{"formula": "PbYGaO4", "sg": "I4mm", "xc": "MACE-MPA-0+D3(BJ) (machine-learned potential)", "min. optical phonon freq. at Γ (imag. as negative) [cm⁻¹]": 56.88}
{"formula": "In2ScGaO6", "sg": "P-6m2", "xc": "DFT-r2SCAN", "min. optical phonon freq. at Γ (imag. as negative) [cm⁻¹]": 80.46}
{"formula": "ZrSi3", "sg": "I4/mmm", "xc": "DFT-PBE", "min. optical phonon freq. at Γ (imag. as negative) [cm⁻¹]": 83.59}
{"formula": "NbP", "sg": "I4_1md", "case": "biaxially strained by -1% in the (001) plane", "xc": "MACE-MPA-0 (machine-learned potential)", "min. optical phonon freq. at Γ (imag. as negative) [cm⁻¹]": 143.9}
{"formula": "Sr2PbZrO6", "sg": "Fm-3m", "xc": "SevenNet-0+D3(BJ) (machine-learned potential)", "min. optical phonon freq. at Γ (imag. as negative) [cm⁻¹]": -187.5}
{"formula": "Au2CuIn3", "sg": "P-3m1", "xc": "SevenNet-l3i5 (machine-learned potential)", "min. optical phonon freq. at Γ (imag. as negative) [cm⁻¹]": 25.09}
{"formula": "Ga2AlAs3", "sg": "Imm2", "case": "-0.8% strain applied along the [010] axis", "xc": "PET-OMat-S (machine-learned potential)", "min. optical phonon freq. at Γ (imag. as negative) [cm⁻¹]": 74.85}
{"formula": "B2PN", "sg": "P-4m2", "xc": "DFT-r2SCAN", "min. optical phonon freq. at Γ (imag. as negative) [cm⁻¹]": 427.8}
{"formula": "RhP4", "sg": "Immm", "xc": "DFT (LDA)", "min. optical phonon freq. at Γ (imag. as negative) [cm⁻¹]": 112.7}
{"formula": "Zr2Ag", "sg": "I4/mmm", "xc": "CHGNet 0.3.0 (machine-learned potential)", "remark": "doubtful: it relaxed to a cell whose proportions differ from the given one's by over 8%", "min. optical phonon freq. at Γ (imag. as negative) [cm⁻¹]": 93.53}
{"formula": "CdZn3SO3", "sg": "Pm", "case": "biaxially strained by -0.75% in the (001) plane", "xc": "DFT-PBEsol", "min. optical phonon freq. at Γ (imag. as negative) [cm⁻¹]": 42.37}
{"formula": "KBBF (KBe2BO3F2)", "case": "biaxially strained by -2.25% in the (0001) plane", "xc": "DFT-PBE", "min. optical phonon freq. at Γ (imag. as negative) [cm⁻¹]": 60.69, "direction-averaged optical dielectric constant": 2.150, "orientationally averaged refractive index in the long-wavelength limit": 1.466, "double refraction (ne − no)": -0.083, "experimental value": "unstrained KBe2BO3F2 (R32): refractive index 1.492 (at 400 nm, in the basal plane), size of the birefringence 0.08 (single crystal, at 200 nm)"}